First-principles data

LDA gives KH2PO3S (space group Cm) a hole effective mass (harmonic mean over directions) of 6.756 m_e.
Experiment gives Rb2O (Fm-3m) a volume of 25.52 Å³/atom (diffraction). HSE06 gives antifluorite rubidium oxide (space group #225) a cell volume per atom of 25.9 Å³ per atom.
HSEsol gives Pd4NiAuIn6 (space group #139) a cell volume per atom of 16.9 Å³ per atom.
PBEsol predicts that Pb4SnSe3Te2 (space group #160) (+1.5% (11-20) biaxial strain) has an E_strain of 3.797 meV atom⁻¹ and an average in-plane normal stress (+ tensile, − compressive) of 1.341 GPa.
WC predicts that Ca2Ta2O7 (calcium pyrotantalate) (space group #12) (remark: doubtful: it includes the strain energy of another functional's geometry) has a formation enthalpy of -3.15 eV per atom.
rVV10 predicts that C10H10Br4N2Zn (space group #14) (remark: doubtful) has a hole effective mass (harmonic mean over directions) of 5.615 m_e.
PET-OMAD-S+D3(BJ) (machine-learned potential) gives Ga2Al4As3Sb3 (space group #156) a formation enthalpy of -0.13 eV per atom.
HSE06 gives ordered In0.25Al0.75As0.5P0.5 (space group #156) (uniaxially strained by -1% along [11-20]) an average transverse strain of 0.247 %.
LDA gives Rb2SnH5F (space group #107) (uniaxially strained by +0.75% along [100]) a computed bandgap energy of 1.47 eV.
PET-MAD-S 1.6 (machine-learned potential) predicts that La2AgAuO4 (space group #2) (uniaxially strained by +2% along [010]) has an E_strain of 1.641 meV atom⁻¹ and an applied uniaxial stress (σ > 0 for tension) of 1.458 GPa.
SevenNet-0 (machine-learned potential) gives HfCuGa (space group #62) a compression modulus of 132 GPa.
HSE06 predicts that InGa2BSb4 (space group #160) (at p = 2 GPa) has a computed bandgap energy of 0.00 eV.
TM predicts that MoNi5 (space group #189) has a formation enthalpy of -0.03 eV per atom.
PET-OMat-S (machine-learned potential) predicts that Ru3PtAl4 (space group #166) ((0001) in-plane biaxial strain of +1.5%, no out-of-plane cell relaxation) has an E_strain of 8.545 meV atom⁻¹ and an average in-plane normal stress (+ tensile, − compressive) of 6.448 GPa.
MACE-MPA-0+D3(BJ) (machine-learned potential) predicts that C16H22O8 (space group P-1) has a VRH shear modulus G of 5.57 GPa, a VRH Young's modulus of 14.79 GPa and a polycrystalline Poisson's ratio ν (Hill average) of 0.327.
PBEsol gives ordered In0.25Al0.75P (space group #38) a hole effective mass (harmonic mean over directions) of 0.297 m_e.
r2SCAN+D3(BJ) predicts that C4HN5 (space group #14) (uniaxially strained by +1.5% along [100]) has a distance from hydrogen to the furthest atom in its first coordination sphere of 1.023 Å.
PBEsol predicts that hexagonal gadolinium oxide (+1.5% (10-10) biaxial strain) has a maximum local spin moment of 6.779 μB, an E_strain of 2.234 meV atom⁻¹ and an average in-plane normal stress (+ tensile, − compressive) of 1.990 GPa.
PBEsol+DMFT predicts that CsScMnI6 (space group #149) (-1.5% (0001) biaxial strain) has a highest long-lived on-site d-electron moment in the paramagnetic (PM) phase of 4.839 μB and a max. instantaneous d moment of 4.855 μB.
revPBE0 predicts that Rb2AgP (space group #63) has a computed minimum vertical band gap of 2.490 eV.
PBEsol gives FeCo6Pt7 (space group #12) (+1% (001) biaxial strain) a total magnetic moment per atom of 1.18 μ_B/atom.
HSE06 gives MgCu5S3Te3 (space group #156) (remark: doubtful: it includes the strain energy of another functional's geometry) a formation enthalpy of -0.19 eV per atom.
PBEsol gives Ag5CuO2Te (space group #123) (remark: without LO-TO splitting) a highest optical phonon frequency at Γ of 641 cm⁻¹.
PBEsol+DMFT gives ScNi2TaO6 (space group #146) a highest long-lived on-site d-electron moment in the paramagnetic (PM) phase of 1.851 μB and a max. instantaneous d moment of 1.898 μB.